DFT results

| Compound | Symmetry | Case | Functional | Result | measured |
|---|---|---|---|---|---|
| Pd4S5F3 | Imm2 | at 3 GPa | CHGNet 0.3.0 (machine-learned potential) | volume 16.7 Å³/atom | - |
| MgGeN2 | R3m | +1.5% biaxial strain in the (0001) plane, other dimensions held | PET-OMat-S (machine-learned potential) | energy relative to the unstrained cell 5.260 meV/atom; mean in-plane stress, positive in tension 4.470 GPa | - |
| Ag5PS4Cl2 | Amm2 | +3% uniaxial strain along [001] | DFT (PBE) | calculated band gap 1.43 eV | unstrained Ag5PS4Cl2 (Amm2): optical gap = 2.71 eV (at room temperature, by diffuse reflectance) |
| TiSiO4 | C2 | +3% uniaxial strain along [001] | MACE-MPA-0 (machine-learned potential) | energy relative to the unstrained cell 4.234 meV/atom; uniaxial stress, positive in tension 1.727 GPa | - |